DFT results

PBEsol predicts that tetragonal rutile tin dioxide (under biaxial strain of +3% in the (001) plane) has a frequency of the lowest Γ-point optical mode (negative values denote imaginary frequencies) of 125.5 1/cm, a directionally averaged lattice thermal conductivity κL at 300 K of 31.82 W/(m K), a phonon thermal conductivity κph in the plane normal to c at 300 K of 23.14 W/(m K), a c-axis lattice thermal conductivity at 300 K of 49.17 W/(m K) and an average κL at 300 K (isotopically pure) of 33.41 W/(m K). In experiments on unstrained SnO2 (P42/mnm), the thermal conductivity is 0.295 W/(cm K) (ceramic, 314.6 K, 98 wt% SnO2, bulk density 6.62 g/cm3) and the thermal conductivity is 98 W/(m K) (along c, 300 K). In experiments on unstrained SnO2 (rutile, P42/mnm), the thermal conductivity is 55 W/(m K) (in the basal plane).

GW (G0W0@PBE) gives B2 rubidium chloride a calculated Eg (direct) of 7.920 eV. In experiments on RbCl (rocksalt, Fm-3m), the band gap is 8.2 eV (80 K, direct, Γ15(3/2)-Γ1 interband threshold, optical absorption).

WC predicts that rhombohedral KNbO3 [R3m] has a volume per atom of 12.9 Å3/atom. As measured, KNbO3 (P4mm) has a volume of 12.98 Å³/atom (diffraction).

CHGNet 0.3.0 (machine-learned potential) gives hexagonal close-packed zirconium (under biaxial strain of +2% in the (0001) plane) a volume per atom of 23.7 Å3/atom. Measurements on unstrained Zr (P63/mmc) find a volume of 23.28 Å³/atom (diffraction).

PBE predicts that D022 titanium trialuminide [I4/mmm, No. 139] (under biaxial strain of +1.5% in the (001) plane) has a frequency of the lowest Γ-point optical mode (negative values denote imaginary frequencies) of 193.9 1/cm.

PBEsol gives AlBN2 [P3m1, No. 156] (-2.25% strain along the [1-100] axis, no transverse cell relaxation) an effective mass of electrons of 0.49 m₀.

PBEsol predicts that LiAgGe [P6_3mc, No. 186] (at the lattice parameters of LiGaGe) has a calculated electronic band gap of 0.00 eV.

PBE+D3(BJ) gives AlBP2 [P-4m2, No. 115] an orientationally averaged effective hole mass (harmonic average) of 0.320 m₀.